DFT results

r²SCAN predicts that AgCuB2S2Se2 (#5) has a V/N of 17 Å^3/atom. HSE06 predicts that Sr3PbSe4 (Pmmm) has a calculated band gap Eg of 2.5 eV. r²SCAN gives AgLiAu6 (#65) (under uniaxial strain of +0.75% in the [010] direction) a longest Ag bond length in the first coordination shell of 2.912 angstrom and a mean ε_trans of -0.326 %. HSE06 gives CsO3I (R3m) a crystallographic density Dx of 4.844 g cm⁻³, a lattice parameter a of 6.669 angstrom and a c-axis lattice parameter of 8.217 angstrom. Experimentally, CsO3I (R3m) has a = 6.605 Å. Experimentally, CsO3I (monoclinic) has a density of 4.85 g/cm³.